Computed values

1. LaNiO6Br (P312, No. 149), parallel spins: TASK magnetic moment per atom 0.2 μ_B/atom
2. Pb2VO4 (I4/mmm, No. 139): PBEsol magnetic moment per atom 0.1 μ_B/atom
3. V2Se3 (P-31c, No. 163): r²SCAN magnetic moment per atom 0.8 μ_B/atom
4. TiCoNi2Ge2 (P4mm, No. 99): r²SCAN-L magnetic moment per atom 0.4 μ_B/atom
5. HfPdFeGa (F-43m): WC (remark: not the ground state; doubtful: the run may have ended in a false, metastable or unconverged electronic or spin state) magnetic moment per atom 0.3 μ_B/atom
6. TaMnSe5 (P21/m, No. 11), +1.5% axial strain in the [010] direction: EV93 (remark: not the ground state) magnetic moment per atom 0.5 μ_B/atom
7. MoCo3B2 (P6/mmm, No. 191), using the NbCo3B2 cell parameters: PBEsol+SOC (remark: doubtful) magnetic moment per atom 0.0 μ_B/atom
8. Cu3Co4Ru (Cm, No. 8), using the Rh3Co4Ru cell parameters: r²SCAN magnetic moment per atom 1.1 μ_B/atom
9. Heusler Co2MnGa, +3.6% biaxial strain parallel to (001): AM05 magnetic moment per atom 1.0 μ_B/atom; vs experiment: unstrained Co2MnGa (Fm-3m): saturation moment per atom = 1.018 μB (single crystal, 5 K, SQUID magnetometry)
10. BaNdV2O5 (P4/mmm, No. 123): PBEsol magnetic moment per atom 0.4 μ_B/atom
11. NiZrGeAs (P4/nmm, No. 129): r²SCAN magnetic moment per atom 0.1 μ_B/atom
12. MnPtSe4 (C2/m, No. 12): HSE06 magnetic moment per atom 0.5 μ_B/atom
13. VTe2 (P-6m2): HSE06 magnetic moment per atom 0.3 μ_B/atom
14. PtNi7 (Cmmm, No. 65): PBEsol magnetic moment per atom 0.6 μ_B/atom
15. Co4Pd4Ni (I4/mmm, No. 139): mBEEF magnetic moment per atom 1.1 μ_B/atom
16. LaIrCoO6 (P312, No. 149): optB88-vdW magnetic moment per atom 0.3 μ_B/atom